NaSi2N3 (Cmc21): theory against experiment

### Volume
| source | value | notes |
|---|---|---|
| measured | 10.59 Å³/atom | 293 K, diffraction |
| PET-MAD-S 1.6 (machine-learned potential) | 10.52 Å³/atom | calculated |
| HSE06+D3 | 10.27 Å³/atom | calculated |
| r2SCAN+D3(BJ) | 10.42 Å³/atom | calculated |
| PBE+D3(BJ) | 10.58 Å³/atom | calculated |
| r2SCAN | 10.54 Å³/atom | calculated |
| PET-OMAD-S (machine-learned potential) | 10.64 Å³/atom | calculated |
| HSE06 | 10.52 Å³/atom | calculated |
| LDA | 10.35 Å³/atom | calculated |
| r2SCAN+rVV10 | 10.49 Å³/atom | calculated |
| CHGNet 0.3.0 (machine-learned potential) | 10.82 Å³/atom | calculated |
| optB88-vdW | 10.87 Å³/atom | calculated |
| PBEsol | 10.63 Å³/atom | calculated |
| PET-OMat-S (machine-learned potential) | 10.78 Å³/atom | calculated |
| PBE | 10.79 Å³/atom | calculated |